First-principles data

## molybdenum difluoride dioxide in Cmcm, orthorhombic
r²SCAN + spin-orbit coupling results
valence spin splitting: 0.00 meV
valence spin splitting coefficient α: 0.00 eV Å
conduction spin splitting: 0.00 meV
conduction spin splitting coefficient α: 0.00 eV Å

## Y4PtSe3 in I4/mmm
hybrid DFT (HSE06) results
sizes of the largest moments within atomic spheres (Y): 0.15 μB

## C15H12O4 in P21, monoclinic
r²SCAN+rVV10 results
nearest neighbours (H–O): 0.98 Å
nearest neighbours (C–H): 1.08 Å
nearest neighbours (C–O): 1.22 Å
nearest neighbours (C–C): 1.33 Å

## Sc4MgRuGa2 in R-3m
DFT (r2SCAN) results
formation energy: -0.54 eV/atom

## Ra3PoSe2 in P-3m1, trigonal
r²SCAN+rVV10 results
electrons per atom (filled shells, Po 6p): 5.4
band centre from the valence band top (filled shells, Po 6p): -0.71 eV
electrons per atom (filled shells, Se 4p): 5.5
band centre from the valence band top (filled shells, Se 4p): -1.36 eV

## In4SbS8 in Cm
r²SCAN+rVV10 results
calculated band gap: 0.00 eV

## C12H12CdCl2N4 in P-1
hybrid DFT (HSE06) results
calculated least direct gap: 4.51 eV
calculated band gap with spin-orbit coupling: 4.51 eV

## intermetallic Sc4Rh2CuZn in R-3m, rhombohedral
DFT (r2SCAN) results
width of hyperbolic range: 0.00 eV
mean interband ε2 from 800 to 2500 nm: 25

## AgCuZnSnSe4 in I-4
r²SCAN+rVV10 results
calculated least direct gap with spin-orbit coupling: 0.07 eV
experimental value: AgCuZnSnSe4 (alloy, I-4): band gap 1.12 eV (film)

## tin(II) oxide carbodiimide in Pccn, orthorhombic
DFT (r2SCAN) results
electron mass (along b): 0.36 m_e
electron mass (along a): 0.48 m_e
electron mass (along c): 0.99 m_e

## YBiFe2O6 in R3
hybrid DFT (HSE06) results
calculated band gap: 3.10 eV

## intermetallic TiCrPt6 in P4/mmm, tetragonal
DFT (r2SCAN) results
wavelength (dip in reflectance): 560 nm
reflectance (dip in reflectance): 59 %